First-principles data

K6PbMgSc4S12 in P-1, triclinic by HSE06 -> formation energy from the elements -1.61 eV/atom
SrSc2O2 in I4/mmm, tetragonal by r2SCAN -> maximum local magnetic moment 0.46 μ_B, magnetisation μ0M 0.00 T, magnitude of the spin polarization at the Fermi level 0.00 %, ferromagnetic stabilization energy relative to the lowest competing magnetic order -38 meV per magnetic atom
AlBN2 in P2_1, monoclinic by r2SCAN -> volumetric mass density 2.93 g/cm3, formation energy ΔEcp relative to the most competing phases 55 meV/atom, atomization energy per atom 6.29 eV/atom
Ge2SiS6 in Fdd2, orthorhombic by r2SCAN+rVV10 -> net magnetic moment μ 0.00 Bohr magnetons per atom
Tl2Sn2S3 in C2/c, monoclinic, (110)-oriented surface by r2SCAN+rVV10 -> surface energy 0.29 J/m²
Ti4MnIn3 in P4/mmm, (201) surface by r2SCAN -> surface energy 1.27 J/m²
Fr2CsScF6 in Fm-3m by HSE06 -> computed energy band gap 7.98 eV
Ni3NbO6 in P-1, triclinic by r2SCAN+U -> net magnetic moment μ 0.00 Bohr magnetons per atom
Ca3TiN3 in Cmcm, u: 6.5, double counting: fixed, bands: pbesol, kelvin: 600 by PBEsol+DMFT at 600 K with U = 6.5 eV and a fixed double counting -> spectral weight on magnetic ions normalised to the total at the poorer edge of the DMFT energy gap, assigned 0 if there is no gap or a broad band sets it 0.00 %
zirconium triselenide in P2_1/m, monoclinic by r2SCAN+rVV10 -> net magnetic moment μ 0.00 Bohr magnetons per atom
Hf2TiNi9 in R-3m, (10-11) surface, no spin by r2SCAN -> surface energy 2.57 J/m²
NaSrAuHgAs2 in Pmma, orthorhombic by r2SCAN+rVV10 -> net magnetic moment μ 0.00 Bohr magnetons per atom
(Te4)(S2O6) in P-1 by r2SCAN+rVV10 -> volumetric mass density 4.70 g/cm3, formation energy ΔEcp relative to the most competing phases 88 meV/atom, atomization energy per atom 3.59 eV/atom, electronic density of states at the Fermi level N(EF) 0.15 per eV per atom
MnVSe3F in R-3m, rhombohedral by r2SCAN+rVV10 -> formation energy from the elements -1.29 eV/atom
MgMnGeTe3 in Pmn2_1, orthorhombic by r2SCAN+rVV10 -> volumetric mass density 5.36 g/cm3, formation energy ΔEcp relative to the most competing phases 56 meV/atom, atomization energy per atom 3.31 eV/atom
CsMn2SbBr2 in Cmcm, orthorhombic by r2SCAN -> volumetric mass density 4.16 g/cm3, atomization energy per atom 3.06 eV/atom
Zn2Fe2Tc2O9 in P-3c1, trigonal by HSE06 -> computed lowest direct bandgap 2.63 eV
HfZrTi2Mn8 in P3m1, trigonal by r2SCAN -> atomic volume 15.3 A^3/atom
MgVMo3N6 in P-6c2, hexagonal, (11-23)-oriented surface by PBEsol -> surface energy 2.31 J/m²
NiZrWN4 in Imma, orthorhombic by r2SCAN -> volumetric mass density 7.87 g/cm3, atomization energy per atom 6.06 eV/atom
ZrWS5 in Cmcm, orthorhombic by r2SCAN+rVV10 -> maximum local magnetic moment 0.45 μ_B, magnetisation μ0M 0.00 T, magnitude of the spin polarization at the Fermi level 0.00 %, ferromagnetic stabilization energy relative to the lowest competing magnetic order -23 meV per magnetic atom
Pd2TiTl in Fm-3m, double counting: fixed, bands: r2scan, kelvin: 600 by r2SCAN+DMFT at 600 K with a fixed double counting -> spectral weight on magnetic ions normalised to the total at the poorer edge of the DMFT energy gap, assigned 0 if there is no gap or a broad band sets it 0.00 %
Ti2Se5 in R-3m, rhombohedral by r2SCAN+rVV10 (remark: the magnetic order is undecided) -> maximum local magnetic moment 0.07 μ_B, magnetisation μ0M 0.01 T, magnitude of the spin polarization at the Fermi level 1 %, ferromagnetic stabilization energy relative to the lowest competing magnetic order 0.0 meV per magnetic atom
ZrNiAg2 in Cmcm, orthorhombic by r2SCAN -> formation energy from the elements -0.15 eV/atom
Ru2SO6 in P1, triclinic by r2SCAN+rVV10 -> atomic volume 12.2 A^3/atom
PbMg2O4 in Pmma, orthorhombic, light: lamp, lifetime: 1, gap: HSE06, bands: semilocal by AMSET (on r2SCAN's bands) -> μn in the cell 179.0 cm² V⁻¹ s⁻¹, hole mobility (μh) of the cell's absorber 2.3 cm² V⁻¹ s⁻¹
ZrVGe2 in Pnnm by r2SCAN -> formation energy from the elements -0.62 eV/atom
Mg3Fe4Pd6ZnAl6 in Pmmm by r2SCAN -> K0 125 GPa
Sr3Ti2ReO9 in P-3m1, trigonal by r2SCAN+U -> formation energy from the elements -3.11 eV/atom
1T-vanadium diselenide in P-3m1, trigonal, scheme: MBD-FI, parts: layers by HSE06+MBD-FI (on r2SCAN+rVV10's structures) -> E_exf (HSE06+MBD-FI) 19.7 meV/Å^2
CuFe(CO3)2 in P-1, triclinic by r2SCAN+U+rVV10 -> maximum local magnetic moment 3.47 μ_B, magnetisation μ0M 0.00 T, ferromagnetic stabilization energy relative to the lowest competing magnetic order -9 meV per magnetic atom
zinc chloride in R-3m, rhombohedral by r2SCAN+rVV10 -> formation energy from the elements -1.41 eV/atom [lab value: ZnCl2 (Pna21): formation enthalpy = -415.1 kJ/mol (at 298 K)]